First-principles data

## YNiSb (P63/mmc), on the lattice of YNiAs
DFT (PBEsol) results
electronic density of states near the Fermi level (within about 0.2 eV): 0.466 states/eV per atom
maximum atom-resolved spin moment: 0.000 Bohr magnetons

## Sr2SnPbSi (Pm, monoclinic)
r2SCAN meta-GGA results
electronic density of states near the Fermi level (within about 0.2 eV): 0.350 states/eV per atom

## Zr6PtAg (Pm-3, cubic)
r2SCAN meta-GGA results
electronic density of states near the Fermi level (within about 0.2 eV): 1.051 states/eV per atom

## Cd4Al (Immm, orthorhombic), constrained to the Mg4Al lattice
WC results
electronic density of states near the Fermi level (within about 0.2 eV): 0.354 states/eV per atom

## PdNi2Al (P4/mmm, tetragonal), pressurized to 7.5 GPa
revTPSS results
electronic density of states near the Fermi level (within about 0.2 eV): 0.718 states/eV per atom
⟨vF⟩: 2.968 10⁵ m/s
DOS spin polarization near EF: -52.60 %
maximum atom-resolved spin moment: 0.344 Bohr magnetons

## PtNiSi2 (Pmn21, orthorhombic)
MS-PBEl results
electronic density of states near the Fermi level (within about 0.2 eV): 0.281 states/eV per atom

## Hf3Si2 (P4/mbm), -1% biaxial strain in the (110) plane
OFR2 results
electronic density of states near the Fermi level (within about 0.2 eV): 0.688 states/eV per atom
energy relative to the unstrained structure: 3.502 meV/atom
average in-plane normal stress (+ tensile, − compressive): -2.938 GPa

## FePd2Cu (P4/mmm), -0.75% uniaxial strain along [001]
rev-vdW-DF2 results
electronic density of states near the Fermi level (within about 0.2 eV): 0.702 states/eV per atom
⟨vF⟩: 4.272 10⁵ m/s
DOS spin polarization near EF: -55.41 %
maximum atom-resolved spin moment: 2.958 Bohr magnetons
energy relative to the unstrained structure: 0.194 meV/atom
uniaxial stress (tension positive): -0.477 GPa

## SrRuO3 (I4/mcm), +2% uniaxial strain along [001]
DFT-LDA results
electronic density of states near the Fermi level (within about 0.2 eV): 0.725 states/eV per atom
DOS spin polarization near EF: -9.22 %
maximum atom-resolved spin moment: 0.769 Bohr magnetons
measured: unstrained SrRuO3 (Pnma): ordered moment 1.4 μB (for Ru, neutron powder diffraction)

## TaNbNi (Ima2)
vdW-DF3-opt2 results
electronic density of states near the Fermi level (within about 0.2 eV): 1.117 states/eV per atom

## InSn (P-6m2, hexagonal)
MS2 results
electronic density of states near the Fermi level (within about 0.2 eV): 0.523 states/eV per atom
⟨vF⟩: 12.73 10⁵ m/s

## Y3LuB4 (Cm), -0.8% biaxial strain in the (001) plane
DFT (PBEsol) results
electronic density of states near the Fermi level (within about 0.2 eV): 0.636 states/eV per atom
energy relative to the unstrained structure: 1.450 meV/atom
average in-plane normal stress (+ tensile, − compressive): -1.720 GPa